{"compound": "orthorhombic AlN", "space_group": "Pmn2_1", "method": "HSE06", "calculated smallest direct gap [eV]": 5.35, "measured": "AlN (F-43m): smallest direct gap = 5.93 eV (film, spectroscopic ellipsometry)"}
{"compound": "tetragonal PbGaSbO6", "space_group": "P4_2nm", "method": "HSE06", "calculated smallest direct gap [eV]": 1.81}
{"compound": "rhombohedral Sn2P2Se6", "space_group": "R-3", "method": "HSE06", "calculated smallest direct gap [eV]": 1.96, "ρ [g cm⁻³]": 4.14, "energy above the lowest-energy combination of other phases [meV/atom]": 26, "measured": "Sn2P2Se6 (P21/c): density = 5.056 g/cm³ (single crystal, calculated from X-ray cell); Sn2P2Se6 (Pc): band gap = 2.0 eV (77 K)"}
{"compound": "rhombohedral Bi2CoFeO6", "space_group": "R3", "method": "HSE06", "calculated smallest direct gap [eV]": 3.04, "ρ [g cm⁻³]": 8.92, "energy above the lowest-energy combination of other phases [meV/atom]": 86}
{"compound": "tetragonal MgTa2O6", "space_group": "P4_2/mnm", "method": "HSE06", "calculated smallest direct gap [eV]": 4.48, "measured": "band gap = 4.28 eV (absorption edge in optical transmission)"}
{"compound": "tetragonal MgGa2GeN4", "space_group": "I-42m", "method": "HSE06", "calculated smallest direct gap [eV]": 3.45, "calculated fundamental gap including spin–orbit effects [eV]": 3.44, "ρ [g cm⁻³]": 5.27, "energy above the lowest-energy combination of other phases [meV/atom]": 26}
{"compound": "trigonal ZnBe5Te6", "space_group": "P3m1", "method": "HSE06", "calculated smallest direct gap [eV]": 3.21}
{"compound": "triclinic Na3Li2CaNbNiAs4", "space_group": "P1", "method": "HSE06", "calculated smallest direct gap [eV]": 1.07}